Compound & Space group & System & Functional & Calculated band gap [eV] & experiment \\
\hline
orthorhombic Al3In2PAs4 & Imm2, no. 44 & - & HSE03 & 1.7 & - \\
CdAt2 & I-42d & - & optB86b-vdW & 1.6 & - \\
CoAsS & Pmn21 & - & DFT-HSE06 & 0.8 & CoAsS (cobaltite, Pca21): band gap 0.5 eV \\
cubic W5Nb3 & Im-3m, no. 229 & -3.6% biaxial strain in the (001) plane & DFT-HSE06 & 0.0 & - \\
tetragonal gadolinium vanadate & I41/amd, no. 141 & -2.4% uniaxial strain along [001] & HSEsol & 4.4 & - \\
orthorhombic Ru5Mo & Cmmm, no. 65 & at 1.5 GPa & revTPSS & 0.0 & - \\
ZrVW & Imma & +2.4% uniaxial strain along [001] & DFT-r2SCAN & 0.0 & - \\
HgI2 & Cmc21 & - & r2SCAN+D3(BJ) & 2.2 & band gap 2.39 eV (β) \\
FeCoNi6 & Cmcm & - & DFT-r2SCAN & 0.0 & - \\
2H-CuAlO2 & P63/mmc & +2.4% uniaxial strain along [11-20] & mTASK & 2.7 & - \\
tetragonal cerium fluorosulfide & P4/nmm, no. 129 & +1.5% biaxial strain in the (001) plane & DFT-r2SCAN & 0.0 & unstrained CeSF (P4/nmm): optical gap 2.08 eV (at an unstated temperature, by optical spectroscopy) \\
orthorhombic Al3Ag3Y3SrBa2 & Imm2, no. 44 & on the lattice of Ba2SrY3Ag3In3 & DFT-HSE06 & 0.0 & - \\